C₅FeO₅ (C2/c), under an applied pressure of 1.5 GPa; rVV10; calculated minimum direct band gap 3.317 eV
AgCuS (Cmcm), (001) plane strained biaxially by -3%, remaining dimensions unchanged; PBEsol+D3 (remark: doubtful: it relaxed to a cell whose proportions differ from the given one's by over 8%); calculated minimum direct band gap 1.075 eV; vs experimental value: unstrained AgCuS (room-temperature orthorhombic (beta), Cmc21): band gap = 0.9 eV (optical diffuse reflectance)